## rhombohedral Cd<sub>2</sub>HgZn<sub>2</sub>S<sub>5</sub> in R3m, No. 160
DFT-PBEsol results
wavenumber of the lowest-lying optical phonon at the Brillouin zone centre (negative if imaginary): 25.33 cm^-1

## AgCd2AlSe4 in I-42m
DFT (r2SCAN) results
volume: 26.7 Å³/atom

## tetragonal Bi<sub>3</sub>O<sub>4</sub>Cl in P4/mmm, No. 123
DFT (LDA) results
volume: 16.6 Å³/atom
experiment: Bi3O4Cl (C2/c): volume 18.66 Å³/atom (293 K, diffraction)

## reidite (ZrSiO4) in I41/a, +2.4% biaxial strain in the (001) plane
GLLB-SC results
theoretical smallest valence-to-conduction band gap at the same k-point: 7.343 eV

## orthorhombic Sc<sub>2</sub>Ni<sub>2</sub>Sn in Cmmm, No. 65
DFT-PBEsol results
remark: without LO-TO splitting
highest optical phonon frequency at Γ: 238 cm^-1

## rhombohedral SrPd in R-3m, No. 166, with the lattice vectors of SrCu
HISS+SOC results
density of states within about 0.2 eV of the Fermi energy: 0.563 states/eV per atom
⟨v<sub>F</sub>⟩: 3.517 10⁵ m/s

## tetragonal Mg<sub>2</sub>NiAg in P4/mmm, No. 123
DFT (LDA) results
ΔH<sub>f</sub>: -0.19 eV/atom

## orthorhombic TaNb in Cmme, No. 67
hybrid DFT (HSE06) results
theoretical band gap E<sub>g</sub>: 0.00 eV

## monoclinic Li<sub>2</sub>AgAuS<sub>2</sub> in C2/m, No. 12
DFT (r2SCAN) results
volume: 19.1 Å³/atom

## tetragonal Mg<sub>2</sub>ScAl in P4/mmm, No. 123
hybrid DFT (HSE06) results
theoretical band gap E<sub>g</sub>: 0.00 eV

## rhombohedral KHSe in R3m, No. 160
HSE03 results
remark: without LO-TO splitting
highest optical phonon frequency at Γ: 2382 cm^-1

## SrLaAuSTe2 in Cmcm, -1.6% biaxial strain in the (001) plane
r2SCAN+rVV10 results
volume: 28.2 Å³/atom

## Y2O2Te in I4/mmm, -1.6% biaxial strain in the (110) plane
DFT (r2SCAN) results
remark: without LO-TO splitting
highest optical phonon frequency at Γ: 541 cm^-1

## trigonal Ti<sub>5</sub>HfN<sub>6</sub> in P-3m1, No. 164
HISS results
volume: 9.6 Å³/atom

## rhombohedral LuHI in R-3m, No. 166
r2SCAN+D3(BJ) results
wavenumber of the lowest-lying optical phonon at the Brillouin zone centre (negative if imaginary): 50.45 cm^-1

## tetragonal YCuMnGe<sub>2</sub> in I-4m2, No. 119
hybrid DFT (HSE06) results
density of states within about 0.2 eV of the Fermi energy: 0.306 states/eV per atom
near-E<sub>F</sub> spin polarization: -45.51 %
maximum local spin moment: 4.072 μB

## rhombohedral Mg<sub>3</sub>In<sub>2</sub>O<sub>6</sub> in R3m, No. 160
PET-MAD-S 1.6 (machine-learned potential) results
volume: 12.8 Å³/atom

## orthorhombic B<sub>4</sub>P<sub>3</sub>Sb in Amm2, No. 38, -0.75% uniaxial deformation along [001]
TASK results
theoretical band gap E<sub>g</sub>: 0.64 eV

## hexagonal SnGe in P-6m2, No. 187, -1.5% uniaxial deformation along [0001]
GFN1-xTB (tight binding) results
strain energy per atom: 1.749 meV per atom
σ (uniaxial, tension positive): -1.319 GPa

## tetragonal Rh<sub>2</sub>NiAl<sub>3</sub> in P4/mmm, No. 123
HSE12s results
density of states within about 0.2 eV of the Fermi energy: 0.254 states/eV per atom

## tetragonal LiAgB<sub>2</sub>Se<sub>4</sub> in I-4, No. 82
DD-r2SCANH results
theoretical smallest valence-to-conduction band gap at the same k-point: 3.257 eV

## Ba4SeTe3 in Pmmm, at 6 GPa
DFT (r2SCAN) results
longest Ba–neighbour distance in the first coordination sphere: 3.412 Å
change in cell volume: -12.85 %

## CsScTe2 in P63/mmc
DFT-PBEsol results
K<sub>0</sub>: 32 GPa

## tetragonal HfTiN<sub>2</sub>O in I4mm, No. 107
optB88-vdW+U results
remark: doubtful
harmonic mean of the directional hole effective masses: 0.578 m_0

## Cu2MnSnS4 in I-4, on the lattice of Cu2MgSnS4
HISS results
maximum local spin moment: 4.432 μB
experiment: unstrained Cu2MnSnS4 (I-42m): ordered moment 4.28 μB (single crystal, for Mn, 2 K, single-crystal neutron diffraction)

## trigonal CdTiTeO<sub>6</sub> in P312, No. 149
DFT-PBEsol results
K<sub>0</sub>: 123 GPa

## TiAg2Al in Fm-3m
DFT (r2SCAN) results
wavenumber of the lowest-lying optical phonon at the Brillouin zone centre (negative if imaginary): 114.2 cm^-1

## cubic Rb<sub>2</sub>CdZnF<sub>6</sub> in Fm-3m, No. 225
hybrid DFT (HSE06) results
theoretical band gap E<sub>g</sub>: 5.60 eV

## monoclinic hafnium trisulfide in P2<sub>1</sub>/m, No. 11
r2SCAN+rVV10 results
theoretical band gap E<sub>g</sub>: 1.43 eV
experiment: band gap 2.45 eV (monoclinic P2_1/m, single crystal, UV-VIS absorption)

## tetragonal MnCuPt<sub>8</sub> in P4/m, No. 83
PBEsol+SOC results
remark: not the ground state; doubtful: it includes the strain energy of another functional's geometry
E<sub>mix</sub> (ref. CuPt<sub>4</sub> and MnPt<sub>4</sub>, both I4/m): -7.828 meV per atom

## monoclinic InAlTeS<sub>2</sub> in Cm, No. 8
r2SCAN+D3(BJ) results
remark: doubtful: two programs disagree under rVV10
harmonic mean of the directional hole effective masses: 2.711 m_0

## rhombohedral RbNa<sub>2</sub>As in R-3m, No. 166
SevenNet-0 (machine-learned potential) results
remark: doubtful: it relaxed to a cell whose proportions differ from the given one's by over 8%
K<sub>0</sub>: 15 GPa